DFT results

Formula	Symmetry	System	lab value	Method	Remark	ion-clamped dielectric constant
Ca2H2Mg5O24Si8	C2/m	-	-	PBE0	-	2.56
CaTa4O11	P6322	on the r2SCAN+rVV10 structure	-	DFT (r2SCAN)	-	4.74
scheelite-type F4GdLi	-	-	-	HSE06+D3	-	2.24
Cr2O4Zn	Fd-3m	on the r2SCAN+rVV10 structure	-	hybrid DFT (HSE06)	on the structure from r²SCAN+rVV10	4.36
CdCu3O12Ti4	Im-3	-	-	PBE+D3	-	10.7
O4VY	I4_1/amd	-	-	HSE06+D3	-	3.77
NaCl-type IRb	-	-	electronic permittivity 2.714 (at 589 nm, at sodium D line, not extrapolated to infinite wavelength)	BLYP	-	2.59
BiITe	P3m1	-	electronic permittivity 19 (in the basal plane)	DFT (PBE)	-	9.37
Cs2W3O9(TeO3)	P63	-	-	HSEsol	-	3.92
calcite CCaO3	R-3c	-	electronic permittivity 2.17 (along c, infrared reflectance)	B3LYP	-	2.52
MnWO4	P2/c	-	electronic permittivity 5.48 (monoclinic wolframite-type, single crystal, along b, 10 K, polarized infrared reflectivity)	PBEsol+U	on the crystal relaxed again in that, with a U of 3.9 eV on Mn and 6.2 eV on W	5.24
Cr2O8Sr3	R-3m	on the r2SCAN+U structure	-	r²SCAN+U with independent particles and G0W0's gap	-	4.47
Nb4O15Sr5	P-3c1	-	-	DFT (PBEsol)	-	4.95
BaNd2O10Ti3	P2_1/m	-	-	revPBE+D3	-	5.35
cubic CaF2	-	on the r2SCAN structure	electronic permittivity 2.05 (fluorite, 300 K, FT-IR reflectivity and transmittance with Lorentz fit)	r²SCAN with independent particles and HSE06's gap	-	2.14
cubic double perovskite AlNbO6Sr2	-	-	-	PBE+D3	-	4.58
ordered scheelite-type Bi3FeMo2O12	-	on the r2SCAN structure	-	hybrid DFT (HSE06)	on the structure from r²SCAN	5.10
CdIn2S4	Fd-3m	-	electronic permittivity 6.5	r²SCAN0	-	5.75
Ga2S4Sr	Fddd	on the r2SCAN+rVV10 structure	-	DFT (r2SCAN)	-	4.90
delafossite CuAlO2	R-3m	-	electronic permittivity 5.1 (single crystal, in the basal plane, fit to refractive-index dispersion from interference fringes)	r²SCANh	-	4.83
LaPO4	P21/c	-	-	RPBE	-	3.49
Ba3MgSb2O9	P63/mmc	-	-	RPBE	-	3.95
BeAlSiO4(OH)	P21/c	-	-	r²SCAN+D3	-	2.74
Li2B4O7	I41cd	on the r2SCAN+D4 structure	-	DFT (r2SCAN)	-	2.54